First-principles data

Calculations on h-MgO (P6_3/mmc, hexagonal) (+1.5% axial strain in the [0001] direction) with PBE yield a V/N of 11.4 Å³/atom. In experiments on unstrained MgO (Fm-3m), the volume is 9.31 Å³/atom (296 K, diffraction).